SO2 (Aea2): theory against experiment

### Volume
| source | value | notes |
|---|---|---|
| HSE06+D3(BJ) | 18.11 Å³/atom | calculated |
| r²SCAN | 18.38 Å³/atom | calculated |
| vdW-DF2 | 17.27 Å³/atom | calculated |
| r²SCAN+D4 | 17.44 Å³/atom | calculated |
| LDA | 13.88 Å³/atom | calculated |
| rVV10 | 16.76 Å³/atom | calculated |
| r²SCAN+D3(BJ) | 16.87 Å³/atom | calculated |
| PET-MAD-S 1.6+D3(BJ) (machine-learned potential) | 17.57 Å³/atom | calculated |
| PBEsol+D3 | 14.39 Å³/atom | calculated |
| MACE-MPA-0+D3(BJ) (machine-learned potential) | 19.44 Å³/atom | calculated |
| optB88-vdW | 17.18 Å³/atom | calculated |
| PBEsol+D3(BJ) | 16.85 Å³/atom | calculated |
| SCAN+rVV10 | 16.35 Å³/atom | calculated |
| PET-OMat-S+D3(BJ) (machine-learned potential) | 17.82 Å³/atom | calculated |
| expt. | 18.45 Å³/atom | 143 K, diffraction |

### Highest zone-center phonon (calculated without LO-TO splitting)
| source | value | notes |
|---|---|---|
| rVV10 | 1190 cm⁻¹ | calculated |
| r²SCAN+D3(BJ) | 1321 cm⁻¹ | calculated |
| r²SCAN+rVV10 | 1316 cm⁻¹ | calculated |
| PBEsol+D3(BJ) | 1278 cm⁻¹ | calculated |
| BEEF-vdW | 1248 cm⁻¹ | calculated |
| PET-OMAD-S+D3(BJ) (machine-learned potential) | 1277 cm⁻¹ | calculated |
| rev-vdW-DF2 | 1235 cm⁻¹ | calculated |
| LDA | 1204 cm⁻¹ | calculated |
| HSE06+D3(BJ) | 1377 cm⁻¹ | calculated |
| HSE06+D3 | 1353 cm⁻¹ | calculated |
| expt. | 1322 cm⁻¹ | infrared absorption |